Within r2SCAN, Fe₃Mo₂Si (space group P6₃/mmc, #194) is found to have a mean atomic volume of 12.7 Å3/atom.

Within r2SCAN+U+rVV10, VNa₂I₄ (space group I4₁/amd, #141) is found to have a mean atomic volume of 33.9 Å3/atom.

Within r2SCAN+rVV10, Sn₄Zn₃Ir₂Sc₄ (space group P4̄3m, #215) is found to have a mean atomic volume of 19.9 Å3/atom.

W₂CuO₆ (space group P1̄, #2) was studied in r2SCAN, where its mean atomic volume equals 13.4 Å3/atom.

TaHgF₆ (space group P1̄, #2) was studied in rev-vdW-DF2, where its mean atomic volume equals 18.2 Å3/atom.

Within r2SCAN, Ni₅FeGe₂ (space group I4₁/amd, #141) is found to have a mean atomic volume of 11.3 Å3/atom.

TeSeO (space group P2₁, #4) was studied in r2SCAN+rVV10, where its mean atomic volume equals 22.2 Å3/atom.

Ta₄AlK₃Si₂O₁₇ (space group C2/m, #12) was studied in r2SCAN, where its mean atomic volume equals 11.1 Å3/atom.

zinc aluminum telluride (space group P2, #3) was studied in r2SCAN+rVV10, where its mean atomic volume equals 30.6 Å3/atom.

Cd₄Hg₃Te₆I₂ (space group Cm, #8) was studied in r2SCAN, where its mean atomic volume equals 36.8 Å3/atom.

Within r2SCAN+rVV10, Ru₂HfTe₆ (space group Pnnm, #58) is found to have a mean atomic volume of 24.9 Å3/atom.

Within r2SCAN+rVV10, Cu₂Ge₂Te₃ (space group P1̄, #2) is found to have a mean atomic volume of 25.8 Å3/atom.

Experimentally, AuSrSb (P63/mmc) has a volume of 27.40 Å³/atom (diffraction). AuSrSb (space group P6̄m2, #187) was studied in r2SCAN+rVV10, where its mean atomic volume equals 28.1 Å3/atom.

Within r2SCAN, Au₅Ru₃ (space group Pmn2₁, #31) is found to have a mean atomic volume of 16.3 Å3/atom.

Ga₃In₅Tl₃AuCs₈ (space group P6₃, #173) was studied in r2SCAN+rVV10, where its mean atomic volume equals 40.7 Å3/atom.

PbMgSr₂O (space group P4/mmm, #123) was studied in r2SCAN+rVV10, where its mean atomic volume equals 24.0 Å3/atom.